First-principles data

When LaFeO3 (Pnma) at ambient pressure is measured, the volume is 12.11 Å³/atom (diffraction). According to CHGNet 0.3.0 (machine-learned potential), cubic perovskite lanthanum iron oxide (P = 4 GPa) has a volume of 12 Å³/atom.
According to r²SCAN+rVV10, orthorhombic Mo3WTe8 (Pmm2, #25) (under biaxial strain of +1% in the (010) plane) has a volume of 26 Å³/atom.
Experimentally, unstrained Si (Fd-3m) has a volume of 20.02 Å³/atom (298 K, diffraction). According to SCAN, β-tin elemental silicon (I41/amd, #141) (uniaxially strained by +4.5% along [110]) has a volume of 15 Å³/atom.
At the GGA-PBEsol level, orthorhombic Ti3ZrO8 (C222, #21) (uniaxially strained by +1.5% along [001]) shows a volume of 12 Å³/atom.
At the GGA-PBE level, monoclinic AlCuCo (Pm, #6) (P = 7.5 GPa) shows a volume of 12 Å³/atom.
According to GGA-PBEsol, GaSb (I-4m2) (at 1.5 GPa) has a volume of 22 Å³/atom.
When PbSnO3 (Fd-3m) is measured, the volume is 15.39 Å³/atom (diffraction). According to r²SCAN, cubic perovskite PbSnO3 (Pm-3m) has a volume of 14 Å³/atom.
Experimentally, GeSe (Pnma) has a volume of 22.57 Å³/atom (diffraction). At the GGA-PBE level, cubic germanium(II) selenide shows a volume of 23 Å³/atom.
At the LDA level, Sn3S5Se (P3m1) (-0.75% biaxial strain in the (0001) plane) shows a volume of 22 Å³/atom.
According to rVV10, Hg2SSe (Amm2) has a volume of 25 Å³/atom.
At the CHGNet 0.3.0 (machine-learned potential) level, GeSiN2O (Cm) shows a volume of 13 Å³/atom.
At the WC level, CoNiGeSi (P21) (+1.6% biaxial strain in the (001) plane) shows a volume of 12 Å³/atom.